tetragonal MnPd4Ti3 (P4/mmm), (110) facet, 8.7 Å thick film by vdW-DF3-opt1 (remark: doubtful: it includes the strain energy of another functional's geometry) → specific surface energy 2.1 J m-2
Sc2Zr2Se3S3 (Pm) by r²SCAN → mean separation ⟨d⟩ between selenium and its 4 closest neighbors 2.720 Å, mean separation ⟨d⟩ between sulfur and its 4 closest neighbors 2.599 Å
W2Ru3Ir3 (Pm), Ag substituting for Ir (site 3 of 3), 1 in 12 by PBEsol → DOS near EF (about ±0.4 eV) 0.546 states/eV per atom
kesterite Cu2ZnGeS4 (I-4) by r²SCAN → unit-cell parameter a 5.309 Å, length of lattice vector c 10.52 Å [lab value: a = 5.342, c = 10.51 Å (X-ray diffraction)]
bromellite (beryllium monoxide) by PBEsol → median optical excitation energy 13.68 eV
hexagonal GaMg4Pt2Si (P-6m2), (11-20) facet, 4.3 Å thick film by HSE06 (remark: doubtful: it includes the strain energy of another functional's geometry) → specific surface energy 1.2 J m-2
tetragonal ordered Cd0.25Hg0.75Te (I-42m) by vdW-DF2 → E_form -0.1 eV/atom
BaSiTe3 (P-1) by MACE-MPA-0+D3(BJ) (machine-learned potential) (remark: without LO-TO splitting) → maximum zone-center phonon frequency (no LO-TO splitting) 361 1/cm